First-principles data

compound; symmetry; case; functional; V/N [Å³/atom]; experimental value
PbCuCe; P63mc, #186; -; r2SCAN; 24.5; -
La2Ti2O7; Cmc21; -; r2SCAN; 12.7; La2Ti2O7 (P21): volume 12.65 Å³/atom (diffraction)
cubic nickel diphosphide; -; nonmagnetic calculation; r2SCAN; 13.4; NiP2 (C2/c): volume 14.59 Å³/atom (diffraction)
LiOH (anhydrous lithium hydroxide); P212121, #19; -; r2SCAN; 7.8; LiOH (P4/nmm): volume 9.08 Å³/atom (diffraction)
Ni2Sb; Pnma, #62; -; r2SCAN; 13.9; -
IrLiTe2; P-3m1, #164; -; r2SCAN; 22.1; -
Ag2Cs2GeS4; P2/c, #13; -; r2SCAN; 29.9; -
SnGa2InAu2; Fmm2, #42; -; r2SCAN+rVV10; 20.1; -
YPt2B; P6222; -; r2SCAN; 16.3; -
KBF4 (potassium fluoborate); P21/m, #11; -; r2SCAN; 13.6; KBF4 (Pnma): volume 11.61 Å³/atom (diffraction)
In4Pt6B; R-3m, #166; -; r2SCAN; 18.3; -
ReWSi3; P4/nmm, #129; -; r2SCAN; 13.4; -